Computed values

r²SCAN predicts that tetragonal CuZn₂GaTe₄ (space group #121) has an optical dielectric constant calculated with r2SCAN of 9.40.
r²SCAN gives rhombohedral CdAlSbTe (space group #160) an optical dielectric constant calculated with r2SCAN of 8.96.
r²SCAN gives Al3B2P5O20 (space group P21) an optical dielectric constant calculated with r2SCAN of 2.27.
r²SCAN gives SiPN3 (space group C2/m) an optical dielectric constant calculated with r2SCAN of 5.09.
r²SCAN predicts that MgBeSi2N4 (space group Pmn21) has an optical dielectric constant calculated with r2SCAN of 4.19.
r²SCAN predicts that orthorhombic CuZnGaS₃ (space group #20) has an optical dielectric constant calculated with r2SCAN of 6.64.
r²SCAN gives rhombohedral potassium iodate (KIO₃) (space group #146) an optical dielectric constant calculated with r2SCAN of 3.27.
r²SCAN gives orthorhombic Li₂CdSiS₄ (space group #31) an optical dielectric constant calculated with r2SCAN of 4.34.
r²SCAN predicts that cubic BaSnO3 (space group Pm-3m) has an optical dielectric constant calculated with r2SCAN of 4.31. When it is measured, the electronic permittivity is 4.3 (cubic perovskite, single crystal, 300 K, spectroscopic ellipsometry).
r²SCAN predicts that Na2LiPO4 (space group Pna21) has an optical dielectric constant calculated with r2SCAN of 2.27.
r²SCAN predicts that rhombohedral CuSnF₃ (space group #160) has an optical dielectric constant calculated with r2SCAN of 4.33.
r²SCAN predicts that rhombohedral Tl₃AsS₃ (space group #160) has an optical dielectric constant calculated with r2SCAN of 8.98.
r²SCAN predicts that monoclinic TlCdO₂Cl (space group #12) has an optical dielectric constant calculated with r2SCAN of 4.77.
r²SCAN gives trigonal ThGe₂O₆ (space group #162) an optical dielectric constant calculated with r2SCAN of 3.92.
r²SCAN predicts that orthorhombic Na₂SiN₂ (space group #72) has an optical dielectric constant calculated with r2SCAN of 3.43.
r²SCAN predicts that monazite-type strontium selenate has an optical dielectric constant calculated with r2SCAN of 2.85.